Simulation summary

* Cd5ZnTe6 (space group R3), Sb substituting for Te (site 3 of 4), 1 in 12: PBEsol substitutional energy 1.5 eV
* Hf₂N₃Na (space group P-3m1), O incorporated on the N sublattice (3-fold site), 16.7% O doping: LDA calculated max. energy gap near EF 0.998 eV, calculated highest occupied to lowest unoccupied eigenvalue gap 0.000 eV
* Pb7S5SeTe (space group Cm), neutral S vacancy (site 2 of 5), 42-atom cell, from the pure elements: PET-MAD-S 1.6 (machine-learned potential) energy of formation 2.5 eV
* Nb3S4 (space group P-3m1), sheet, 2 layers: HSE06+D3(BJ) calculated energy band gap 0.0 eV [experiment: bulk Nb3S4 (P63/m): band gap 0 eV (a metal, no gap)]
* W3MoRu12 (space group Pmm2), neutral B interstitial, 32-atom cell, from the pure elements: PET-OMAD-S (machine-learned potential) energy of formation 0.2 eV
* ordered CdS₀.₈Se₀.₂ (space group R-3m), neutral S vacancy defect (site 1 of 2), 30-atom cell, μi = μi(pure element): PET-MAD-S 1.6 (machine-learned potential) energy of formation 2.5 eV
* Hf3ZrTa2W2Si4 (space group Pm): PBEsol cell volume per atom 17 Å³ per atom
* C₃CrTaZr (space group Imm2): vdW-DF2 N(E) within ~0.4 eV of EF 0.399 states/eV per atom, spin polarization near EF 36.89 %, maximum site-projected spin moment 2.043 μB
* BiHg₂InSr (space group C2/m): PBEsol formation energy from the elements -0.4 eV atom⁻¹
* Sr4Ca2SSe3Te2 (space group C2/m): PBEsol formation energy from the elements -1.9 eV atom⁻¹
* ordered Sc₀.₅In₀.₅N (space group P-4m2), C incorporated on the N sublattice, 1 of 16 replaced: DD-r²SCANH calculated max. energy gap near EF 2.041 eV, calculated highest occupied to lowest unoccupied eigenvalue gap 2.041 eV, net spin magnetization integrated over the cell 1 μB, maximum site-projected spin moment 0.620 μB
* CMnO₃ (010) (space group P2/c), film 14.3 angstroms in thickness: r²SCAN+rVV10 (remark: not the ground state) surface energy per unit area 1.0 J/m²
* CaYPt4In2 (space group P-6m2), neutral Ca interstitial, 32-atom cell: r2SCAN maximum change in position of a host atom 2.066 Å
* SSn (space group Cmc2₁): r²SCAN+rVV10 unit cell dimension a 3.982 Å, b-axis lattice constant 11.47 Å, unit-cell parameter c 4.321 Å, density ρ 5.073 g cm⁻³, mean NN distance 2.608 Å, mean S–neighbor distance (3 nearest neighbors) 2.643 Å [experiment: SSn (herzenbergite, Pnma): density 5.22 g/cm³]
* CaGe₂MgRh₂ (space group C2/m), neutral Mg vacancy defect, 24-atom cell, μi = μi(pure element): r2SCAN energy of formation 1.5 eV
* SrAgBiSe3 (space group P21/m): LDA (remark: doubtful) reciprocal of the direction-averaged inverse hole effective mass 1.145 m₀
* Al₂As₃In (space group Cc), B incorporated on the Al sublattice (site 1 of 2), 1 of 12 replaced: PBEsol substitutional energy 1.9 eV
* Al₃B₂GaP₆ (space group C2), neutral Al on the P site (next to 2 Al and 2 B), supercell size: 36 atoms: r2SCAN average outward relaxation of the first-neighbor shell around the defect 0.050 Å, maximum change in position of a host atom 0.342 Å
* ordered In₀.₂₅Ga₀.₇₅Se (space group Cm): HSE06+D3 cell volume per atom 26 Å³ per atom
* AsIn₃P₂ (100) (space group C2), film 18.9 angstroms in thickness: PBEsol+D3 (remark: doubtful: it includes the strain energy of another functional's geometry) surface energy per unit area 0.9 J/m²
* BaMnP2Se8 (space group P-3), (10-10) surface, 15.8 Å film: r2SCAN valence band maximum below the vacuum level 5.9 eV
* BCCoZr, (100)-oriented film, ≈10-Å-thick layer with the outermost Co substituted by Mn, indices in the ordered crystal's lattice basis: r2SCAN net magnetization 0.2 μ_B/atom
* Al4TeS3 (space group Pm-3m): r2SCAN (remark: doubtful: the cell and its end members may not have kept one structure) energy of mixing ΔE_mix (reference states: AlTe and AlS, both in space group Fm-3m) 91.81 meV/atom
* Cr₃Si (space group Pm-3n): MACE-MPA-0 (machine-learned potential) cell volume per atom 11 Å³ per atom [experiment: volume 11.81 Å³/atom (diffraction)]